{"formula": "rock-salt HgTe", "sg": "Fm-3m", "xc": "r2SCAN", "theoretical energy gap [eV]": 0.0, "measured": "HgTe (F-43m): band gap 0 eV (a semimetal, at an unstated temperature)"}
{"formula": "Ir1 Ni1 O6 Sr2", "sg": "Fm-3m", "xc": "r2SCAN", "theoretical energy gap [eV]": 0.6}
{"formula": "Cu1 Fe2 Na3 O6", "sg": "P-3m1", "xc": "r2SCAN+U", "theoretical energy gap [eV]": 0.9}
{"formula": "F7 Li7 O4 V2", "sg": "C2", "xc": "r2SCAN+U", "theoretical energy gap [eV]": 1.4}
{"formula": "K3TaSe4", "sg": "I-43m", "xc": "HSE06", "theoretical energy gap [eV]": 2.8}
{"formula": "Er2 Ga1 Rh3", "sg": "R-3m", "xc": "r2SCAN", "remark": "4f levels left out", "theoretical energy gap [eV]": 0.0}
{"formula": "Ca1 Cl3 Rb1", "sg": "R-3", "xc": "DD-r2SCANH with spin-orbit coupling", "theoretical energy gap [eV]": 9.0}
{"formula": "Ca3 H2 Si1", "sg": "Cmcm", "xc": "DD-r2SCANH", "theoretical energy gap [eV]": 1.0}
{"formula": "Ba4 Ca1 O11 Zr3", "sg": "Amm2", "xc": "HSE06", "theoretical energy gap [eV]": 4.5}
{"formula": "Al2 K1 Na1 S4", "sg": "P2_1", "xc": "HSE06", "theoretical energy gap [eV]": 4.6}
{"formula": "C2 N1 Ti4", "sg": "P2/c", "xc": "r2SCAN", "theoretical energy gap [eV]": 0.0}
{"formula": "Ba1 N2 O1 W1", "sg": "Pc", "xc": "r2SCAN", "theoretical energy gap [eV]": 1.3}